ordered BaSr0.5Ca0.5Sb (P-4m2, tetragonal) by HSE06 → theoretical E_g 0.00 eV
CaSnO3 (Cmcm), -2% uniaxial strain along [100] by r2SCAN+D3(BJ)-ATM → theoretical E_g 3.59 eV; vs measured: unstrained CaSnO3 (Pnma): optical gap 4.44 eV (at an unstated temperature)
C40 MoSi2, ε_biax = +2.4% in the (10-10) plane, all other strains zero by B1WC → theoretical E_g 0.76 eV
Hf2AgCu (P4/mmm, tetragonal) by optB88-vdW → theoretical E_g 0.00 eV
Ba2SrO3 (Immm, orthorhombic) by r2SCAN → theoretical E_g 2.57 eV
EuCa2Zn2 (Cmmm) by SOGGA → theoretical E_g 0.00 eV
AlAsSiSe (P3m1, trigonal) by DD-RSH-CAM → theoretical E_g 1.84 eV
Rb2LiAgThO4 (Cm) by LDA → theoretical E_g 2.56 eV
LaRhAu2 (I4/mmm, tetragonal) by LDA → theoretical E_g 0.00 eV
Zr3C2As (P63/mmc, hexagonal) by HSE06 → theoretical E_g 0.00 eV
FeAl3 (P42/mnm) by optB88-vdW (remark: doubtful: the gap is so narrow that the bands may be crossed or inverted) → theoretical E_g 0.14 eV
TiP2O6F2 (P-3, trigonal) by MS1 → theoretical E_g 3.48 eV
Pb3GeSn2 (P3m1, trigonal) by HSE06 → theoretical E_g 0.00 eV
Ti4C5 (I4/m, tetragonal), with the lattice vectors of Ti4O5 by AM05 → theoretical E_g 0.00 eV
MoSbBi (I4/mmm) by vdW-DF-cx → theoretical E_g 0.00 eV
ZrPtPdMg (F-43m, cubic) by HSE06 → theoretical E_g 0.00 eV